According to DFT-PBEsol, CdMnSe2 (space group No. 8) (under uniaxial strain of +2.25% in the [001] direction, other dimensions fixed) (remark: doubtful) has a harmonic mean of the directional hole effective masses of 0.398 m₀.
Measurements on unstrained InSb (zinc blende, F-43m) find a highest zone-centre phonon of 180 cm⁻¹ (Raman spectroscopy). At the MACE-MPA-0+D3(BJ) (machine-learned potential) level, wurtzite InSb (space group P63mc) (+1.6% biaxial strain in the (0001) plane, other dimensions held) (remark: without LO-TO splitting) shows a maximum zone-center phonon frequency (no LO-TO splitting) of 176 cm-1.
At the DFT-r2SCAN level, Sr2MnTl2O6 (space group No. 139) shows a maximum site-projected spin moment of 3.600 Bohr magnetons.
At the DFT-PBEsol level, rock salt BeS shows an energy relative to zinc blende of 490.9 meV atom⁻¹.